DFT results

Compound, Symmetry, System, Method, Remark, Result, experiment
H4AsF, P6_3mc, -, PBEsol, doubtful, mass per unit volume 1.084 g cm⁻³; cell parameter a 6.026 angstrom; unit-cell edge length c 9.547 angstrom, -
2H-SiC, -, -, r²SCAN, doubtful: it includes the strain energy of another functional's geometry, ΔE (vs. R3m phase) 4.06 meV atom⁻¹, -
WMoAl10, P312, "+2% biaxial strain in the (10-10) plane, other dimensions held", EAM (force field), -, total energy per atom referenced to zero strain 5.875 meV atom⁻¹; half-trace of the in-plane stress tensor (compression negative) 2.567 GPa, -
A15 Mo3Ge, Pm-3n, -, PET-OMat-S (machine-learned potential), -, isotropic aggregate VP 6.191 km s⁻¹; vt (polycrystal) 3.384 km s⁻¹; Debye temperature ΘD from the average sound velocity 453.5 K, "Debye temperature = 510 K (polycrystal, calorimetric, low-temperature specific heat)"
wurtzite InN, P6_3mc, "biaxial ε∥ = +1.5%, (0001) plane", GFN1-xTB (tight binding), -, frequency of the lowest Γ-point optical mode (negative values denote imaginary frequencies) 67.51 cm⁻¹, -
ordered W0.75Mo0.25S2, Pmm2, "biaxial ε∥ = -1%, (010) plane", GFN1-xTB (tight binding), doubtful, CBM effective mass 1.23 m₀, -
ZnHgCdTe3, P3m1, -, PET-MAD-S 1.6 (machine-learned potential), -, G_Hill 15.67 GPa; polycrystalline Young's modulus (Hill) 41.70 GPa; elastic tensor component C11 64.38 GPa; elastic tensor component C12 29.44 GPa; elastic tensor component C13 27.04 GPa; elastic tensor component C33 74.55 GPa, -
BiSbO4, P2_1/c, "biaxial ε∥ = -1.5%, (001) plane", PBEsol, -, mh* (harmonic average over directions) 1.150 m₀; total energy per atom referenced to zero strain 2.943 meV atom⁻¹; half-trace of the in-plane stress tensor (compression negative) -1.790 GPa, -
Ni5PtCo3Fe3, Pm, -, PET-OMat-S (machine-learned potential), -, frequency of the lowest Γ-point optical mode (negative values denote imaginary frequencies) 88.95 cm⁻¹, -
VHf2Se6, -, "two-dimensional crystal, biaxially strained in plane by +1.2%", WC, -, net magnetic moment μ 0.1 μ_B/atom, -
LiH2OCl, Cmcm, "biaxial ε∥ = +1.5%, (100) plane", PBE, -, CBM effective mass 0.48 m₀, -
TaNbBi2, Imm2, -, PBEsol, -, ΔEf 0.5 eV/atom, -
ordered Ta0.5Nb0.5N, P-6, -, PBEsol, -, ΔEf -1.3 eV/atom, -
NiPtTi2Si2, P2_1/m, -, MACE-MPA-0 (machine-learned potential), -, ΔEf -0.9 eV/atom, -
GePb2C2, R3m, at 6 GPa, r2SCAN+SOC, -, electronic density of states near the Fermi level (within about 0.2 eV) 0.268 states/eV per atom, -
GaBNAs, P-6m2, at 0.5 GPa, r2SCAN+D3(BJ), -, atomic volume 17 Å^3/atom, -
ordered Sn0.5Ge0.25Si0.25, Pmm2, "biaxial ε∥ = -1%, (001) plane", GFN1-xTB (tight binding), -, total energy per atom referenced to zero strain 1.395 meV atom⁻¹; half-trace of the in-plane stress tensor (compression negative) -0.752 GPa, -
ordered InP0.5As0.5, R3m, "biaxial ε∥ = +1.2%, (0001) plane", PBE, -, cell parameter a 4.345 angstrom; unit-cell edge length c 20.91 angstrom; mass per unit volume 4.889 g cm⁻³; mean nearest-neighbor separation 2.619 angstrom; shortest In–X distance (X in the first shell) 2.587 angstrom; longest In–X distance (X = first-shell neighbor) 2.677 angstrom, -
Pt2SnS3Se3, P3m1, "uniaxial strain ∥ [11-20]: +1.5%, transverse dimensions constant", GLLB-SC, -, calculated band gap Eg 0.7 eV, -
ordered Zr0.25Ti0.75O2, C222, under uniaxial strain of +0.5% in the [010] direction, PBE, -, longest Ti–X distance (X = first-shell neighbor) 2.092 angstrom; mean lateral strain ε_lat -0.150 %, -
MoGeSi, I4mm, -2% biaxial strain in the (001) plane, PET-MAD-S 1.6 (machine-learned potential), -, atomic volume 14 Å^3/atom, -
WC-type WN, -, "biaxial ε∥ = +1%, (0001) plane", PBEsol, -, Fermi-surface average of vF 7.216 10⁵ m/s; total energy per atom referenced to zero strain 4.020 meV atom⁻¹; half-trace of the in-plane stress tensor (compression negative) 6.556 GPa, -
Ru7B3, P63mc, -, PBEsol, -, electronic density of states near the Fermi level (within about 0.4 eV) 0.859 states/eV per atom, -
NaV4O8, C2/m, -, r²SCAN, -, "calculated Eg sampled on the k-grid (possibly larger than the full-zone gap, set to 0 when less than 0.1 eV) 0.00 eV", -
SnIn6Au2, P-3m1, "33% unlike-species pairs, P3m1 ordering", PET-MAD-S 1.6 (machine-learned potential), -, "E_rel (reference: P-3m1 ordering, 33% unlike pairs) 1.149 meV atom⁻¹", -
face-centered cubic Hf, -, -, AM05, -, bulk modulus 114 GPa, Hf (P63/mmc): bulk modulus = 109 GPa (300 K)
YScMgO4, Aem2, at 6 GPa, SevenNet-0 (machine-learned potential), -, atomic volume 12 Å^3/atom, -
ZrFe5La3O14, P321, -, r²SCAN, -, largest single-site spin moment (m_max) 4.010 Bohr magnetons, -
Sn2Hf, P6_222, "biaxial ε∥ = +2.4%, (0001) plane", r²SCAN, -, strain along the (0001) plane normal -0.735 %, -
W4Se7Te, P3m1, -3.6% biaxial strain in the (0001) plane, HSE06@PBE, -, calculated band gap Eg 1.1 eV, -
In4TeSeS2, -, two-dimensional crystal, B3LYP+D3(BJ)-ATM, -, calculated band gap Eg 2.3 eV, -
ordered GaAs0.75Sb0.25, Amm2, -, PBEsol, without LO-TO splitting, highest-frequency Γ mode without LO–TO splitting 255 cm⁻¹, -